Calculated properties

* Na2HgO2 in I4/mmm, -4.5% biaxial strain in the (001) plane: DFT-PBEsol cell volume per atom 14.3 Å^3/atom; vs measured: unstrained Na2HgO2 (I4/mmm): volume 15.49 Å³/atom (diffraction)